DFT results

Compound & Space group & System & Theory & Calculated band-gap energy [eV] & lab value \\
\hline
Ge2(OH)Br·H2O & Cm & - & HSE06 & 0.72 & - \\
BiCl3 (bismuth(III) chloride) & Pnma & - & r²SCAN+rVV10 & 3.65 & - \\
Cs2MgSiO4 & Cmc21 & start: r²SCAN & GW (G₀W₀@r²SCAN) & 6.94 & - \\
Rb3AgPdO4 & Cmcm & - & HSE06 & 2.25 & - \\
AsTeI & P21/m & - & HSE06 & 1.32 & - \\
Ba2BiNbO6 & R-3 & - & DD-RSH-CAM with spin-orbit coupling & 3.38 & Ba2BiNbO6 (double perovskite, R-3): band gap 2.8 eV (film, 300 K, UV-vis-NIR absorption) \\
Li4Ca3Si2N6 & C2/m & - & HSE06 & 3.52 & - \\
Ga3AsS3 & Pmn21 & - & r2SCAN & 1.57 & - \\
SrIr2As2 & I4/mmm & - & r2SCAN & 0.00 & - \\
CrSe & P4/nmm & - & HSE06 & 0.77 & - \\
KTl3PbS3 & Cc & - & r2SCAN & 1.13 & - \\
RbInSn2F6 & Fm-3m & - & HSE06 & 1.36 & - \\